DFT results

Calculations on Bi20Se3 (01-18) [R-3m] with r2SCAN+D4 yield a surface formation energy of 0.5 J/m².
Calculations on TeO2 [P212121] with hybrid DFT (HSE06) yield a theoretical smallest direct band-gap energy E_g,dir of 4.41 eV. Measurements on TeO2 (alpha-TeO2 (paratellurite), P41212) find a smallest direct gap of 3.79 eV (powder, diffuse reflectance spectroscopy).